Calculated properties

ZrRh₂Au (No. 123), lattice fixed to that of ZrRh₂Cu / DFT (r2SCAN) (remark: without LO-TO splitting) / highest-frequency Γ mode without LO–TO splitting: 241 1/cm
wurtzite CdS (P63mc), -2.25% uniaxial strain along [1-100] / HISS+SOC (remark: without LO-TO splitting) / highest-frequency Γ mode without LO–TO splitting: 310 1/cm; vs observed: CdS (F-43m): highest zone-centre phonon = 246 cm⁻¹ (film, 4.1 nm, 100 K, in situ resonant Raman)